First-principles data

- rhombohedral BaRaSe2 in R-3m, No. 166, fixed RaSrSe2 cell: r2SCAN lowest zone-centre optic mode frequency (negative when imaginary) 73.37 1/cm
- cubic Cd2Pt in Fm-3m, No. 225: LDA+SOC formation energy -0.15 eV atom⁻¹
- rhombohedral AlO6Pb2Ta in R-3, No. 148: HSE06 elastic modulus C13 111.9 GPa, elastic modulus C33 349.6 GPa, elastic modulus C44 90.79 GPa, Hill-averaged Poisson ratio 0.278, aggregate compressional wave velocity VP 5.718 km s⁻¹, transverse sound velocity vt of the polycrystalline aggregate 3.172 km s⁻¹
- tetragonal BiCuOTe in P4/nmm, No. 129, +1.5% [100] uniaxial strain: WC electronic density of states near the Fermi level (within about 0.2 eV) 0.117 states/eV per atom
- rhombohedral N2SiZn in R-3m, No. 166, +0.8% [0001] uniaxial strain: PBEsol+D3(BJ) harmonic mean of the directional hole effective masses 0.646 mₑ
- rhombohedral S4Se3Zn7 in R3m, No. 160: PET-OMat-S (machine-learned potential) V/N 21.6 Å3/atom
- cubic Co3Si in Pm-3m, No. 221: OFR2 V/N 10.1 Å3/atom
- monoclinic Ca2CdCsO4Rb in Cm, No. 8: mTASK calculated bandgap 3.43 eV
- IrGe in P63/mmc: r2SCAN density 13.57 g/cc, average distance from each atom to its closest neighbor 2.535 Å, lattice constant a 3.689 Å, lattice parameter c 5.499 Å, average distance from the Ge site to its 6 nearest neighbors 2.535 Å
- TaCu2Al in P4/mmm, on the lattice of TaCo2Al: LDA (remark: doubtful) electronic density of states near the Fermi level (within about 0.2 eV) 0.479 states/eV per atom
- tetragonal GeTiZr in I4/mmm, No. 139: HSE12s lowest zone-centre optic mode frequency (negative when imaginary) 119.9 1/cm
- rhombohedral MoNi4 in R-3m, No. 166: PBEsol+SOC largest atomic spin magnetic moment 0.535 Bohr magnetons, largest orbital moment magnitude on any atom 0.046 Bohr magnetons
- orthorhombic CdHg2STe3Zn in Amm2, No. 38: HSE06 electron band mass 0.07 mₑ
- monoclinic Br8TiZr in P2, No. 3: LDA (remark: doubtful: it includes the strain energy of another functional's geometry) formation energy -1.61 eV atom⁻¹
- tetragonal AlY2 in I4/mcm, No. 140, fixed Y2Ga cell: PBEsol bulk resistivity × MFP, c direction 12.18 10⁻¹⁶ Ω m²
- monoclinic Ba2Br2HgO2 in C2/m, No. 12, [001] axis strained by +2.4%, remaining dimensions unchanged: r2SCAN+D4 lowest zone-centre optic mode frequency (negative when imaginary) 60.16 1/cm, one-third of the trace of the high-frequency dielectric tensor 3.598, long-wavelength refractive index n∞ averaged over polarisation directions 1.897
- trigonal Be7CdS5Se3 in P3m1, No. 156: HSE06 calculated bandgap 2.82 eV
- 3R-MoSe2, +1.2% (0001) biaxial strain: GFN1-xTB (tight binding) (remark: doubtful: it relaxed to a cell whose proportions differ from the given one's by over 8%) calculated bandgap 0.86 eV; vs experiment: MoSe2 (R3m): optical gap = 1.54 eV (nanostructure, 1 layer, photoluminescence)
- hexagonal AlNb in P6_3/mmc, No. 194: r2SCAN elastic modulus C13 76.67 GPa, elastic modulus C33 309.1 GPa, elastic modulus C44 94.25 GPa, Hill-averaged Poisson ratio 0.297, aggregate compressional wave velocity VP 6.466 km s⁻¹, transverse sound velocity vt of the polycrystalline aggregate 3.476 km s⁻¹
- Al2WO6 in P-31m, at 5 GPa: HSE06+BSE EB of the lowest-lying direct exciton 1.001 eV, photon energy of the first optically allowed exciton resonance 3.534 eV, index of refraction at 589 nm (excitons included) 2.318
- trigonal MgO8Zn7 in P3m1, No. 156, +3% (0001) biaxial strain: r2SCAN lowest zone-centre optic mode frequency (negative when imaginary) 89.59 1/cm, one-third of the trace of the high-frequency dielectric tensor 4.096, long-wavelength refractive index n∞ averaged over polarisation directions 2.024
- zinc-blende AlP in F-43m, No. 216, -1.6% (111) biaxial strain: r2SCAN calculated bandgap 1.78 eV; vs experiment: unstrained AlP (F-43m): band gap = 2.43 eV
- Sc5Ga3N8 in R-3m: PBEsol harmonic mean of the directional hole effective masses 0.636 mₑ, modulus of rigidity (Hill average) 115.1 GPa, Hill-averaged Young's modulus 293.5 GPa, elastic modulus C11 424.8 GPa, elastic modulus C12 133.9 GPa
- cubic Rh3Sn in Pm-3m, No. 221: SevenNet-0 (machine-learned potential) formation energy -0.31 eV atom⁻¹
- Cd4SSe2Te in R3m: r2SCAN electron band mass 0.10 mₑ
- trigonal Ga4S3Te in P3m1, No. 156, -1.5% (0001) biaxial strain: HSE06+D3(BJ) calculated smallest direct gap 1.027 eV, ⟨σ∥⟩ (tension positive) -2.215 GPa, E(ε) − E(0) 4.448 meV atom⁻¹
- monoclinic CdHg2STe2 in Cm, No. 8: HSE06 calculated bandgap 0.36 eV
- hexagonal AlAs3In2 in P6_3mc, No. 186: r2SCAN V/N 26.5 Å3/atom
- monoclinic Ir2Ni2V in C2/m, No. 12: HSE06 B0 297 GPa
- orthorhombic AuC4CuRb2 in Pmmm, No. 47: AM05 electron band mass 0.40 mₑ
- AgCuHgSnS4 in I-4, +1.5% biaxial strain in the (100) plane: MACE-MPA-0 (machine-learned potential) E(ε) − E(0) 1.292 meV atom⁻¹, ⟨σ∥⟩ (tension positive) 0.587 GPa
- orthorhombic GaRuZn in Pmmm, No. 47: LAK V/N 17.6 Å3/atom